{"compound": "PbSn", "space_group": "R-3m", "method": "PBEsol", "density [g/cm³]": 9.550, "mean distance to the nearest neighbour [Å]": 3.408, "lattice constant a [Å]": 3.408, "lattice constant c [Å]": 16.91, "shortest distance from Pb to another atom [Å]": 3.408}
{"compound": "Li8S", "space_group": "Immm", "method": "PBEsol", "density [g/cm³]": 0.787, "mean distance to the nearest neighbour [Å]": 2.489, "lattice constant a [Å]": 6.690, "lattice constant b [Å]": 7.374, "lattice constant c [Å]": 7.495, "mean distance from the Li site to its first shell of neighbours [Å]": 3.029}
{"compound": "SnCuO2", "space_group": "Imma", "method": "PBE+D3(BJ)", "density [g/cm³]": 5.346, "mean distance to the nearest neighbour [Å]": 2.029, "lattice constant a [Å]": 5.380, "lattice constant b [Å]": 5.473, "lattice constant c [Å]": 9.040, "mean distance from the Cu site to its 4 nearest neighbours [Å]": 1.956}
{"compound": "Ga4Te2SeS", "space_group": "Cm", "method": "PBE+D3(BJ)", "density [g/cm³]": 5.069, "mean distance to the nearest neighbour [Å]": 2.472, "lattice constant a [Å]": 16.28, "lattice constant b [Å]": 3.901, "lattice constant c [Å]": 6.679, "β of the conventional cell [°]": 94.85}
{"compound": "LaIn3", "space_group": "Pm-3m", "method": "PBE", "density [g/cm³]": 7.277, "mean distance to the nearest neighbour [Å]": 3.391, "lattice constant a [Å]": 4.796, "mean distance from the In site to its 12 nearest neighbours [Å]": 3.391, "experimental value": "a = 4.732 Å"}
{"compound": "MgSO4 (anhydrous magnesium sulfate)", "space_group": "I-4", "method": "PBE", "density [g/cm³]": 1.875, "mean distance to the nearest neighbour [Å]": 1.559, "lattice constant a [Å]": 5.264, "lattice constant c [Å]": 7.692, "mean distance from the Mg site to its 4 nearest neighbours [Å]": 1.946, "experimental value": "MgSO4 (Cmcm): density 2.93 g/cm³"}
{"compound": "Ni2CuO4", "space_group": "Fd-3m", "system": "+0.8% (001) biaxial strain", "method": "PBEsol", "density [g/cm³]": 6.141, "mean distance to the nearest neighbour [Å]": 1.914, "shortest distance from O to its first shell of neighbours [Å]": 1.910, "longest distance from O to its first shell of neighbours [Å]": 1.940}
{"compound": "Mo3Ti", "space_group": "R-3m", "method": "PBEsol", "density [g/cm³]": 9.124, "mean distance to the nearest neighbour [Å]": 2.691, "lattice constant a [Å]": 8.763, "lattice constant c [Å]": 2.757, "mean distance from the Ti site to its 8 nearest neighbours [Å]": 2.708}